- rhombohedral BaTiO$_3$, substitutional Si impurity at the Ti site (SiTi), dopant: Si, 25%: DFT (r2SCAN) calculated widest gap near the Fermi level 3.299 eV, calculated gap between filled and empty levels 3.299 eV; vs experimental value: undoped BaTiO3 (tetragonal perovskite): band gap = 3.2 eV (approximate value)
- chalcopyrite AgAlSe$_2$, substitutional Pb impurity at the Al site (PbAl), site fraction 1/10: DD-r2SCANH calculated widest gap near the Fermi level 1.154 eV, net spin moment of the cell 1 μB, largest spin moment on one atom 0.127 μB; vs experimental value: undoped AgAlSe2 (I-42d): band gap = 2.55 eV